Simulation summary

formula & space group & functional & E_f [eV/atom] & observed \\
\hline
Hg2ZnI2Br4 & C222 & r2SCAN+rVV10 & -0.60 & - \\
Li6BaPd & Cm & r2SCAN & -0.12 & - \\
LiHo2In & Fm-3m & r2SCAN & -0.35 & - \\
elpasolite cesium sodium lanthanum chloride & - & r2SCAN+rVV10 & -2.53 & formation enthalpy = -2391 kJ/mol (ideal cryolite (elpasolite), cubic, single crystal, 298 K, solution calorimetry with thermochemical cycle) \\
K2CuF4 & I4/mmm & r2SCAN & -2.54 & - \\
MgAg2Sb & Cmcm & r2SCAN & -0.17 & - \\
KBa2NH2 & R-3m & r2SCAN & -0.55 & - \\
Hf4CN2S2 & P-3m1 & r2SCAN+rVV10 & -1.69 & - \\
Ca4PdCd3 & P4/mmm & r2SCAN & -0.43 & - \\
carbon tetraiodide & I-42m & r2SCAN+D4 & 0.55 & - \\
Rh4PbBi & F-43m & r2SCAN & 0.17 & - \\
CuGaBr4 & P-42c & r2SCAN & -0.78 & - \\
LiBi2 & P4/mmm & r2SCAN & -0.19 & - \\
Na2PtCl6 & R-3 & r2SCAN+rVV10 & -1.36 & Na2PtCl6 (phase not stated): formation enthalpy = -273.6 kcal/mol (298 K) \\
V2Re2OsSi & P-3m1 & r2SCAN & -0.43 & - \\
CaAu2 & I4/mmm & r2SCAN & -0.71 & - \\